With r²SCAN+rVV10, we obtain for YInS3 [R3m] a magnetic moment per atom of 0.00 Bohr magnetons per atom.
Calculations on Rb2ZrBr6 [Fm-3m] with r²SCAN+rVV10 (remark: without LO-TO splitting) yield a highest Γ-point phonon frequency of 231 cm-1.
Calculations on MgSb2Te3I2 [P-3m1] with r²SCAN+rVV10 yield a theoretical band gap of 0.87 eV.
With r²SCAN+U+rVV10, we obtain for NaMnCrBr6 [P312] a volumetric mass density of 4.38 g/cc and an energy relative to competing phases of 107 meV per atom.
Calculations on YScSe2 [P-3m1] with r²SCAN, from the optical spectrum yield an intraband plasma energy ħω_p of 3.59 eV.
Calculations on LiZrS2 [P-3m1] with GGA-PBEsol yield a formation energy from the elements of -1.63 eV atom⁻¹.
Calculations on RbBiCl3F [Pmma] with r²SCAN+rVV10 yield a magnetic moment per atom of 0.00 Bohr magnetons per atom.
With r²SCAN, we obtain for Mn2Be3B [P6_3/mmc] a theoretical band gap of 0.00 eV.
Calculations on ThPt3 [Pm-3m] with r²SCAN yield a magnetic moment per atom of 0.00 Bohr magnetons per atom.
Calculations on K6Ba3P4 [R3m] with GGA-PBEsol yield a volume per atom of 31.9 Å^3/atom.
Calculations on MgHg2ZnS4 [Pc] with r²SCAN yield a volume per atom of 23.4 Å^3/atom.
With r²SCAN, we obtain for ZrTi3H4 [Cmmm] a volumetric mass density of 4.62 g/cc, an energy relative to competing phases of 48 meV per atom, a cohesion energy of 4.05 eV atom⁻¹ and a density of states at the Fermi energy of 0.40 per eV per atom.
With HSE, we obtain for KSnSb [R3m] a theoretical band gap of 0.73 eV. In the lab, KSnSb (P63mc) shows an optical gap of 0.54 eV (from a Tauc plot for an indirect gap, at an unstated temperature, by diffuse reflectance).
Calculations on LiYPd2Bi2 [P63/mmc] with a learned potential, harmonic, on a structure that the potential relaxed and DFT didn't yield a lowest Γ-point optical phonon frequency from a machine-learned potential (negative if imaginary) of 21 cm-1, a highest zone-centre mode wavenumber from an ML force field neglecting LO/TO splitting of 308 cm-1, a phonon ω_min over cell-doubling q (ML potential, < 0 if imaginary) of 14 cm-1, a wavenumber of the largest imaginary mode from a machine-learned force field (written as negative, 0 if absent) of 0 cm-1, a maximum phonon frequency (machine-learning potential) of 308 cm-1 and an average vibrational frequency calculated with a machine-learned force field of 128 cm-1.
Calculations on Ca2PdH5 [Cmmm] with r²SCAN+rVV10, from the Fermi surface yield a ⟨ωp⟩ of 1.98 eV.
Calculations on Sr3WO6 [R-3] with r²SCAN yield a static dielectric constant κ of 27.8.
With r²SCAN, of the electrons alone, at long wavelengths, we obtain for CsSeCN [P4/nmm] an optical anisotropy Δn of 0.329 and a refractive index (RI) of 1.698.
Calculations on PbCeV2O8 [I-4m2] with r²SCAN yield an electronic part of the relative permittivity (εel) of 6.28, a frequency of the lowest-lying optical mode of 65 cm-1, a highest phonon frequency at Γ with the non-analytical term correction of 918 cm-1, a maximum principal refractive index n_max of 2.64 and a largest principal Born effective charge of V of 7.40 e.
With r²SCAN, we obtain for Sc5Tl3 [P63/mcm] a Fermi velocity vF of 1.43 10⁵ m/s.
Calculations on Ca2TiGeN4 [I-4] with r²SCAN yield a volumetric mass density of 3.84 g/cc, an energy relative to competing phases of 73 meV per atom and a cohesion energy of 5.13 eV atom⁻¹.
Calculations on RhSbTe [P2_13] with HSE yield a theoretical lowest direct bandgap of 1.00 eV.
Calculations on InGaS3 [Cmc21] with G0W0 from r²SCAN (with r²SCAN's spin-orbit coupling added) yield a theoretical minimum direct band gap (G0W0+SOC) of 3.18 eV and a theoretical minimum direct gap minus fundamental gap from G0W0 with spin-orbit coupling of 0.15 eV.
Calculations on BaRh2H7 [Cmmm] with r²SCAN yield a Fermi-surface variation of the superconducting energy gap Δ calculated with r2SCAN of 126 %, an intrinsic coherence length ξ0 from r²SCAN of 751 nm, a λL (clean limit, r2SCAN) of 52 nm, a r2SCAN product λ⟨ω²⟩ of EPC constant and mean square phonon frequency of 3278 meV² and a logarithmic average phonon frequency ω_log in r2SCAN of 62.8 meV.
With r²SCAN, we obtain for SrZn2P2 [P-3m1] a largest principal effective mass of holes of 0.71 m0, an energy separation to the next band at the valence band maximum of 0.00 eV, a smallest vertical gap to the next band up among states near the conduction band edge of 1.75 eV, a minimum VB1–VB2 splitting over states near the VBM of 0.00 eV, an energy of the lowest opposite-spin conduction state above the conduction band minimum of 0.00 eV and an abs(Ev↑ − Ev↓) of 0.00 eV.